Calculated properties

Q: What does SevenNet-0 (machine-learned potential) give for InBaSr2 in P4mm?
A: The volume is 46.0 Å³/atom.

Q: What does optB86b-vdW give for YInO2 in R-3m?
A: The volume is 16.8 Å³/atom.

In the lab, BP (F-43m) shows a volume of 11.77 Å³/atom (diffraction).
Q: What does r2SCAN meta-GGA give for zinc-blende BP in F-43m?
A: The volume is 11.7 Å³/atom.

Task: estimate the r2SCAN meta-GGA result for ScNa2BO4 in I-4.
Answer: volume 11.7 Å³/atom

Task: estimate the AM05 result for Cu5Sn in C2.
Answer: volume 12.9 Å³/atom

Task: estimate the PET-OMAD-S (machine-learned potential) result for TaTi2Mo5 in I4/mmm.
Answer: volume 15.5 Å³/atom

Task: estimate the r2SCAN meta-GGA result for WTa5 in Cmmm.
Answer: volume 17.6 Å³/atom

Q: What does DFT (PBEsol) give for Pb2Sn2Se2TeS in Cm (+1.6% uniaxial strain along [010])?
A: The volume is 27.9 Å³/atom.

Q: What does r2SCAN+D3(BJ) give for γ-indium monoselenide?
A: The volume is 29.6 Å³/atom.

When unstrained MgO (Fm-3m) is measured, the volume is 9.35 Å³/atom (300 K, diffraction).
Q: What does optPBE-vdW give for magnesium oxide (MgO) in Fm-3m (+1% [001] uniaxial strain)?
A: The volume is 9.6 Å³/atom.

Task: estimate the DFT-LDA result for GaAgPdPt in P4mm.
Answer: volume 14.6 Å³/atom

Task: estimate the DFT-LDA result for NiRu2Y3 in P4/mmm (+1% (110) biaxial strain).
Answer: volume 18.4 Å³/atom

Task: estimate the r2SCAN meta-GGA result for PtTa5 in Cmmm.
Answer: volume 17.4 Å³/atom

Task: estimate the r2SCAN meta-GGA result for HfCu2Ba2Se4S in Cm.
Answer: volume 24.6 Å³/atom

Experimentally, LiNbO3 (R3c) at ambient pressure has a volume of 10.63 Å³/atom (293 K, diffraction).
Q: What does r2SCAN meta-GGA give for ferroelectric lithium niobate in R3c (pressurized to 3 GPa)?
A: The volume is 10.3 Å³/atom.

Q: What does LAK give for Sn2CuNiCo in P3m1?
A: The volume is 16.4 Å³/atom.

Task: estimate the MACE-MPA-0 (machine-learned potential) result for ordered Cd0.75Zn0.25Te in I-42m.
Answer: volume 34.9 Å³/atom

In experiments on unstrained HgRb2O2 (I4/mmm), the volume is 24.20 Å³/atom (diffraction).
Task: estimate the DFT (PBEsol) result for HgRb2O2 in I4/mmm (-1% (110) biaxial strain).
Answer: volume 23.8 Å³/atom

As measured, Ti3Al (P63/mmc) has a volume of 16.72 Å³/atom (300 K, diffraction).
Task: estimate the DFT (PBEsol) result for L12 Ti3Al in Pm-3m.
Answer: volume 16.0 Å³/atom

Q: What does SOGGA11-X give for ordered NaSe0.75S0.25 in P3m1?
A: The volume is 25.1 Å³/atom.

Q: What does r2SCAN meta-GGA give for SnHgAgCuSe2Te2 in C2 (+1.6% (010) biaxial strain)?
A: The volume is 29.4 Å³/atom.

Q: What does PET-MAD-S 1.6 (machine-learned potential) give for ordered Ge0.125Si0.875 in I-42m (+2% (001) biaxial strain)?
A: The volume is 20.9 Å³/atom.

As measured, Se (P21/c) has a volume of 30.28 Å³/atom (diffraction).
Task: estimate the rev-vdW-DF2 result for Se in Cmcm.
Answer: volume 29.0 Å³/atom

Task: estimate the r2SCAN meta-GGA result for YMgCa2 in P4mm.
Answer: volume 34.9 Å³/atom

Q: What does DFT (PBEsol) give for Sr2CN2F2 in P-3m1?
A: The volume is 16.5 Å³/atom.

Q: What does SCAN give for Pt2AsTe in P-6m2?
A: The volume is 19.3 Å³/atom.

Q: What does r2SCAN+SOC give for Nb3Ge5As in C2?
A: The volume is 16.2 Å³/atom.

Task: estimate the MACE-MPA-0 (machine-learned potential) result for CoNbTi4 in P4/mmm (remark: doubtful: it relaxed to a cell whose proportions differ from the given one's by over 8%).
Answer: volume 15.9 Å³/atom

Task: estimate the r2SCAN+D3(BJ) result for AlSiS in R-3m.
Answer: volume 21.2 Å³/atom

As measured, unstrained Mg2GeO4 (Fd-3m) has a volume of 10.01 Å³/atom (diffraction).
Task: estimate the r2SCAN meta-GGA result for magnesium orthogermanate (Mg2GeO4) in Fd-3m (+1% (001) biaxial strain).
Answer: volume 10.1 Å³/atom

Q: What does PET-OMat-S (machine-learned potential) give for In2Au2Y in I4/mmm?
A: The volume is 23.2 Å³/atom.

Q: What does r2SCAN meta-GGA give for AlGa4PAs4 in R3m?
A: The volume is 22.3 Å³/atom.